Calculated properties

| Formula | Space group | Case | Theory | Mean atomic volume [Å3/atom] | expt. |
|---|---|---|---|---|---|
| Ni₂AuCd | P4/mmm | -0.5% uniaxial strain along [100] | r2SCAN | 14.2 | - |
| TiNbVW | F-43m | at 3 GPa | PBEsol | 15.3 | - |
| tetrataenite (NiFe) | - | -1.5% uniaxial strain along [100] | MACE-MPA-0 (machine-learned potential) | 11.3 | unstrained NiFe (P4/mmm): volume 11.49 Å³/atom (diffraction) |
| ordered GaP₀.₂As₀.₆Sb₀.₂ | Imm2 | - | PET-OMat-S (machine-learned potential) | 24.4 | - |
| ordered Cd₀.₆Zn₀.₄Se₀.₄Te₀.₆ | R3m | - | PBEsol | 29.2 | - |
| LiIrS₂ | R3̄m | - | PET-MAD-S 1.6 (machine-learned potential) | 15.9 | - |
| MgNiO₂ | P4/mmm | - | HSE06 | 9.2 | - |
| CaAgRhH₆ | F4̄3m | +0.75% uniaxial strain along [001] | PET-OMat-S (machine-learned potential) | 9.7 | - |
| α-Bi₂SeO₅ | Aem2 | +1.6% biaxial strain in the (100) plane | PET-OMat-S+D3(BJ) (machine-learned potential) | 16.4 | unstrained Bi2SeO5 (Aem2): volume 15.91 Å³/atom (293 K, diffraction) |
| sulfur trioxide | P2₁/c | +3% biaxial strain in the (010) plane | r2SCAN+rVV10 | 13.4 | unstrained SO3 (P21/c): volume 13.78 Å³/atom (diffraction) |
| NiPdAg₂O₄ | P2/m | - | vdW-DF-cx | 12.5 | - |
| Nb4W | R-3m | - | PET-OMat-S (machine-learned potential) | 17.8 | - |
| LiFe₂Si | Fm3̄m | - | PBEsol | 10.3 | - |
| MnPt₅ | Cmmm | - | HSE06 | 15.1 | - |
| scheelite SrWO4 | I41/a | -1.6% uniaxial strain along [110] | PET-MAD-S 1.6 (machine-learned potential) | 14.6 | - |
| Hf₆PtAl₂ | P6̄2m | - | rMS-RPBEl | 20.0 | - |